Mg8Mo16O31N (space group Cm) by r2SCAN+U => bulk modulus 158 GPa
low-temperature orthorhombic La2NiO4 by r2SCAN+U => bulk modulus 141 GPa
ScHf2S6 (space group P-3m1) by r2SCAN+rVV10 => bulk modulus 38 GPa
RbK2VSe3S (space group Pnma) by r2SCAN+rVV10 => bulk modulus 21 GPa
RbZr2O2N (space group P63/mmc) by DFT (r2SCAN) => bulk modulus 143 GPa
La4IrO7 (space group C2/m) by DFT (r2SCAN) => bulk modulus 126 GPa
D03 NdMg3 by DFT (r2SCAN) => bulk modulus 41 GPa
Dy2O3 (space group P42/nmc) by DFT (r2SCAN) => bulk modulus 153 GPa [experiment: Dy2O3 (Ia-3): bulk modulus = 150.6 GPa (polycrystal, sonic resonance)]
Pb2CdS3 (space group P21/m) by r2SCAN+rVV10 => bulk modulus 66 GPa
Hf4Sn2N3 (space group R-3m) by DFT (r2SCAN) => bulk modulus 143 GPa
MoRh2Pt6 (space group P-31m) by DFT (r2SCAN) => bulk modulus 277 GPa
SrNd2O4 (space group Cmcm) by DFT (PBEsol) => bulk modulus 111 GPa